crystal, symmetry, system, theory, remark, result, observed
SnPbCl4, "C2/m, No. 12", -, GLLB-SC, -, theoretical minimum vertical band gap 4.574 eV, -
Cd2SeTe, "R3m, No. 160", "biaxial ε∥ = +1%, (0001) plane", PET-OMAD-S (machine-learned potential), without LO-TO splitting, top zone-centre optical mode 171 cm⁻¹, -
SnHf2GeO8, "Immm, No. 71", -, MACE-MPA-0 (machine-learned potential), -, volume per atom 11.9 Å³ per atom, -
2H-WSSe, "P6_3mc, No. 186", "biaxial ε∥ = +2%, (0001) plane", r2SCAN+D3(BJ), -, a 3.297 angstrom; c 12.61 angstrom; density ρ 8.246 g/cm3; avg. NN distance rNN 2.464 angstrom; shortest bond length from Se to its first coordination sphere 2.538 angstrom; maximum first-shell Se–neighbour separation r_max 2.538 angstrom, -
Heusler MnFe2Al, Fm-3m, -, PBEsol, not the ground state, magnetic moment 0.51 μ_B/atom, "saturation moment per atom 0.3425 μB (2 K, spontaneous magnetization)"
Pb2SSe, R-3m, -0.5% uniaxial strain along [1-100], HSE06, -, theoretical minimum vertical band gap 0.947 eV, "unstrained PbS0.5Se0.5 (alloy, Fm-3m): band gap 0.33 eV (300 K)"
Mg4GeHfO8, "P3m1, No. 156", -, PBE, -, volume per atom 11.9 Å³ per atom, -
WPbSe4, "P2/m, No. 10", -, rev-vdW-DF2, -, volume per atom 24.6 Å³ per atom, -
SnTaSe4, -, "freestanding sheet, +1.2% in-plane biaxial strain", PET-OMat-S (machine-learned potential), -, "energy relative to the unstrained structure 2.282 meV per atom; average in-plane stress σ2D (+ tensile, − compressive) 0.731 N/m", -
Ga2TlP3, "I-4m2, No. 119", constrained to the TlIn2P3 lattice, PET-OMat-S (machine-learned potential), -, bulk elastic modulus 27 GPa, -
GaCsOSe, "Pmm2, No. 25", P = 4 GPa, r2SCAN+D4, -, theoretical E_gap 0.00 eV, -
kesterite-type CZTSe, -, P = 2 GPa, PBE, -, volume per atom 23.2 Å³ per atom, Cu2ZnSnSe4 (I-42m) at ambient pressure: volume 22.93 Å³/atom (diffraction)
RuHfSr2O6, "I4/m, No. 87", "biaxial ε∥ = -1%, (100) plane", PBEsol, -, volume per atom 12.5 Å³ per atom, -
2H-tungsten diselenide, -, -, LDA, -, volume per atom 19.6 Å³ per atom, volume 20.26 Å³/atom (diffraction)
InAu3, "Pmmn, No. 59", -, PET-MAD-S 1.6 (machine-learned potential), -, volume per atom 18.7 Å³ per atom, volume 17.98 Å³/atom (diffraction)
NiCo4Ru5, "P4/mmm, No. 123", -, PBEsol, doubtful, E_form 0.33 eV/atom, -
PdTh2, "I4/mcm, No. 140", -, r2SCAN+SOC, -, N(E) within ~0.2 eV of EF 0.990 states/eV per atom, -
GeSi2N4, "Pm, No. 6", -, PET-OMat-S (machine-learned potential), -, volume per atom 11.3 Å³ per atom, -
PbCo2V, "Fm-3m, No. 225", -, PET-OMat-S (machine-learned potential), -, GH 33.80 GPa; E_VRH 94.01 GPa; C11 163.3 GPa; C12 133.2 GPa; C44 57.69 GPa; isotropic Poisson ratio (VRH) 0.391, -
GaAuHf, "P-6m2, No. 187", -, PW91, -, N(E) within ~0.4 eV of EF 0.480 states/eV per atom, -
Ga4As3P, "Cm, No. 8", "biaxial ε∥ = -2%, (001) plane", PBEsol, -, a 14.41 angstrom; unit-cell edge length b 3.874 angstrom; c 6.869 angstrom; density ρ 5.182 g/cm3; avg. NN distance rNN 2.384 angstrom; shortest bond length from Ga to its first coordination sphere 2.355 angstrom, -
Sn2Cu, "I4/mmm, No. 139", -, PBEsol, -, volume per atom 20.9 Å³ per atom, -
HfFeGe, P-62m, -1% biaxial strain in the (10-10) plane, PET-MAD-S 1.6 (machine-learned potential), -, volume per atom 14.8 Å³ per atom, -
wurtzite ZnSe, P63mc, -0.75% biaxial strain in the (0001) plane, PBEsol, without LO-TO splitting, top zone-centre optical mode 215 cm⁻¹, "unstrained ZnSe (zinc blende, F-43m): highest zone-centre phonon 205 cm⁻¹ (powder, 300 K, Raman scattering)"
WC-type molybdenum mononitride, "P-6m2, No. 187", "biaxial ε∥ = -2%, (10-10) plane", SevenNet-0 (machine-learned potential), -, lowest q = 0 optical phonon frequency ν_opt (minus sign if imaginary) 234.9 cm⁻¹, -
Pd6MoSi6, P6/mmm, -, PBE, -, volume per atom 15.0 Å³ per atom, -
HfGeO4 (hafnium germanate), "P-4m2, No. 115", constrained to the HfSnO4 lattice, SevenNet-l3i5 (machine-learned potential), -, lowest q = 0 optical phonon frequency ν_opt (minus sign if imaginary) -70.52 cm⁻¹, -
AuSb2GaSe5, "P3m1, No. 156", -, PET-OMat-S (machine-learned potential), doubtful: it includes the strain energy of another functional's geometry, E_form -0.19 eV/atom, -
Si3N4 (silicon nitride), "I-43d, No. 220", constrained to the Ge3N4 lattice, PBE, -, static dielectric constant ε0 11.0, unstrained Si3N4 (phase not stated): static permittivity 7.5 (300 K)
HgCl (mercurous chloride), "Fm-3m, No. 225", -, PBEsol+D3(BJ), -, N(E) within ~0.2 eV of EF 0.531 states/eV per atom; average vF 6.431 10⁵ m/s; energy per atom referenced to the I4/mmm structure 320.8 meV per atom, -
dhcp aluminum, "P6_3/mmc, No. 194", "biaxial ε∥ = +1%, (0001) plane", PW91, -, N(E) within ~0.2 eV of EF 0.415 states/eV per atom; average vF 12.91 10⁵ m/s, -
SnSrK2Br6, "P4/m, No. 83", P = 4 GPa, LDA, -, a 7.422 angstrom; c 5.578 angstrom; density ρ 4.128 g/cm3; avg. NN distance rNN 2.873 angstrom; average distance from the Sr site to its 6 nearest neighbors 2.814 angstrom, -